alpha-BFO by PBE -> volume 12.8 A^3/atom; vs observed: volume = 12.36 Å³/atom (296 K, diffraction)
Ca2CdSb [Amm2] by PET-OMAD-S (machine-learned potential) -> formation energy from the elements -0.71 eV atom⁻¹